MACE-MPA-0 (machine-learned potential) gives trigonal Hf2NbO6 in P-3m1, trigonal a B0 of 272 GPa.

GGA-PBEsol gives 2H-CuGaO2 in P6_3/mmc, hexagonal a B0 of 168 GPa. As measured, CuGaO2 (delafossite, R-3m) has a bulk modulus of 202 GPa (powder).

GGA-PBEsol predicts that trigonal InGaP2 in P3m1, trigonal has a B0 of 73 GPa.

r2SCAN+D3(BJ) gives cubic Li3Ge in Fm-3m, cubic a B0 of 36 GPa.

MACE-MPA-0 (machine-learned potential) gives cubic PrP in Fm-3m, cubic a B0 of 75 GPa. As measured, PrP (Fm-3m) has a bulk modulus of 74 GPa (powder, high-pressure synchrotron X-ray diffraction).

PET-OMat-S (machine-learned potential) gives trigonal CoPtCu in P3m1, trigonal a B0 of 186 GPa.

PET-MAD-S 1.6 (machine-learned potential) predicts that orthorhombic VMoSi2 in Pmmm, orthorhombic has a B0 of 179 GPa.

PET-OMat-S+D3(BJ) (machine-learned potential) gives monoclinic Zn2GeP2I2 in C2, monoclinic a B0 of 31 GPa.